Computed values

crystal  symmetry  method  B_0 [GPa]  experimental value
FePd6  C2/m, monoclinic  r2SCAN  185  -
sodium tin bromide (NaSnBr3)  R3c, rhombohedral  r²SCAN+rVV10  14  -
Co18Ni8Sn  Im-3m  r2SCAN  187  -
K2CaTe2  Ibam  r²SCAN+rVV10  16  -
ScOsO4  I41md  r2SCAN  219  -
NbMn3C  P4/nmm  r2SCAN  123  -
Ti4VMoC3N3  R3m, rhombohedral  r2SCAN  304  -
spinel manganese chromite  -  r²SCAN+U  187  bulk modulus = 212 GPa (powder, 300 K, synchrotron XRD in helium-loaded diamond-anvil cell)